2H-GaP | DFT-LDA | calculated band gap: 1.3 eV [experiment: GaP (wurtzite, P63mc): band gap = 2.13 eV (nanostructure, 4 K)]
monoclinic Ga1 In1 S3 in Cm, #8, biaxial ε∥ = +1.5%, (010) plane | PET-MAD-S 1.6+D3(BJ) (machine-learned potential) | volume: 22 Å³/atom
ZrPtS4 in P2/m, +2% uniaxial strain along [001] | MACE-MPA-0+D3(BJ) (machine-learned potential) | energy relative to the unstrained cell: 1.810 meV/atom | uniaxial stress, positive in tension: 1.383 GPa
cubic Br6 K2 Se1 in Fm-3m, #225, uniaxial [110] strain of +1%, laterally clamped | r2SCAN meta-GGA (remark: doubtful) | electron effective mass: 0.37 m_e
dolomite CaMgC2O6 in R-3 | PBE0@PBE | calculated band gap: 8.1 eV
LuYAl2O6 in Imm2 | r2SCAN meta-GGA | volume: 10 Å³/atom
TaNbCN in Pm, -3% uniaxial strain along [100] | LAK | density of states within about 0.2 eV of the Fermi level: 0.548 states/eV per atom
Pt3CuAl4 in R3 | MACE-MPA-0 (machine-learned potential) | shear modulus (Hill average): 62.34 GPa | Young's modulus (Hill average): 167.0 GPa | elastic constant C11: 266.6 GPa | elastic constant C12: 139.3 GPa | elastic constant C13: 125.1 GPa | elastic constant C33: 249.6 GPa
rhombohedral Ge1 Mg2 O6 Sn1 in R3, #146, biaxial ε∥ = -2%, (11-20) plane | PBE+D3(BJ) | electron effective mass: 0.32 m_e
monoclinic O6 Si2 Ti1 in C2, #5 | DFT (PBEsol) | volume: 15 Å³/atom
hexagonal Cl6 La1 Y1 in P-6, #174, biaxial ε∥ = +2%, (0001) plane | DFT (PBEsol) (remark: doubtful) | hole mass (harmonic mean over directions): 1.124 m_e
Na2SrSnO4 in P-6m2, -0.8% uniaxial strain along [0001] | HSE06@PBE | calculated band gap: 1.7 eV
trigonal Ge2 In1 Te5 Y1 in P3m1, #156 | optB86b-vdW (remark: doubtful: it includes the strain energy of another functional's geometry) | formation energy: -0.5 eV/atom
orthorhombic Ba1 Si1 in Cmcm, #63, biaxial ε∥ = +1.5%, (001) plane | DFT (PBEsol) | density of states within about 0.2 eV of the Fermi level: 0.380 states/eV per atom | energy relative to the unstrained cell: 3.257 meV/atom | mean in-plane stress, positive in tension: 1.133 GPa
tetragonal Ba3 Nb2 O9 Sn1 in P4/mmm, #123, at 4 GPa | r2SCAN meta-GGA | volume: 14 Å³/atom
hexagonal H1 I1 Mn1 in P6_3/mmc, #194 | DFT (PBEsol) | magnetic moment: 1.6 μB/atom
monoclinic Al1 Mn2 Sb1 in P2_1, #4, -1% [001] uniaxial strain | DFT (PBE) | density of states within about 0.2 eV of the Fermi level: 0.510 states/eV per atom | spin polarisation near the Fermi level: -43.87 % | largest spin moment on one atom: 2.355 μB | energy relative to the unstrained cell: 0.716 meV/atom | uniaxial stress, positive in tension: -1.559 GPa
tetragonal O2 P2 S1 in I4/mmm, #139 | MACE-MPA-0 (machine-learned potential) (remark: without LO-TO splitting) | highest zone-center phonon: 398 cm-1
cubic Ag1 Ga1 Mn1 Pt1 in F-43m, #216 | DFT-LDA | magnetic moment: 0.9 μB/atom
löllingite-type RuAs2, +0.5% [010] uniaxial strain | WC | energy relative to the unstrained cell: 0.459 meV/atom | uniaxial stress, positive in tension: 1.739 GPa
trigonal Ga1 In1 P2 in P3m1, #156 | DFT (PBEsol) | density: 4.508 g/cm³ | mean distance to the nearest neighbour: 2.406 Å | lattice constant a: 3.987 Å | lattice constant c: 6.594 Å | mean distance from the P site to its 4 nearest neighbours: 2.454 Å
CoNi3Cu8 in Pm-3m, -3.6% biaxial strain in the (110) plane | DFT (PBEsol) | density of states within about 0.4 eV of the Fermi level: 0.895 states/eV per atom | spin polarisation near the Fermi level: -30.64 % | largest spin moment on one atom: 1.520 μB
zinc-blende ZnO, biaxial ε∥ = -0.5%, (111) plane | PET-OMat-S (machine-learned potential) (remark: without LO-TO splitting) | highest zone-center phonon: 367 cm-1 [experiment: ZnO (P63mc): highest zone-centre phonon = 552 cm⁻¹ (the silent B1 mode, at 10 K, by inelastic neutron scattering, on a single crystal)]
orthorhombic Al1 Fe3 Ni3 Sb1 in Amm2, #38, biaxial ε∥ = +0.75%, (001) plane | DFT (PBEsol) | volume: 12 Å³/atom
trigonal Br1 Hg2 P1 in P3m1, #156 | DFT (PBEsol) (remark: doubtful: it includes the strain energy of another functional's geometry) | formation energy: 0.0 eV/atom
hexagonal Mn1 Te1 in P6_3/mmc, #194, biaxial ε∥ = +2.4%, (0001) plane | DFT (PBEsol) | largest spin moment on one atom: 3.941 μB | energy relative to the unstrained cell: 5.914 meV/atom | mean in-plane stress, positive in tension: 1.821 GPa [experiment: unstrained Mn1 Te1 (hexagonal NiAs type, P63/mmc): ordered moment = 4.8 μB (for Mn, neutron diffraction)]
IrAl2 in P4/mmm, +1% biaxial strain in the (001) plane | DFT (PBE) | density of states within about 0.2 eV of the Fermi level: 0.338 states/eV per atom | mean Fermi velocity: 8.132 10⁵ m/s | energy relative to the unstrained cell: 2.902 meV/atom | mean in-plane stress, positive in tension: 2.729 GPa
CoAg in P-3m1 | DFT (PBE) | density: 9.567 g/cm³ | mean distance to the nearest neighbour: 2.563 Å | lattice constant a: 2.731 Å | lattice constant c: 8.967 Å | mean distance from the Ag site to its 12 nearest neighbours: 2.814 Å
monoclinic Mn2 Na2 O6 Te1 in C2/m, #12 | PBE+U | lattice constant a: 5.621 Å | lattice constant b: 9.368 Å | lattice constant c: 5.888 Å | β of the conventional cell: 109.3 °
rhombohedral Hg1 N2 Si1 in R-3m, #166, at 2.5 GPa | PBE+rVV10L (remark: doubtful: it includes the strain energy of another functional's geometry) | enthalpy relative to the I-42d structure: 413.0 meV/atom
tetragonal Mo1 O6 Te1 in P4mm, #99 | DFT-LDA (remark: doubtful: it includes the strain energy of another functional's geometry) | formation energy: -1.7 eV/atom
In1 Se1, isolated sheet | PET-OMat-S (machine-learned potential) (remark: without LO-TO splitting) | highest zone-center phonon: 214 cm-1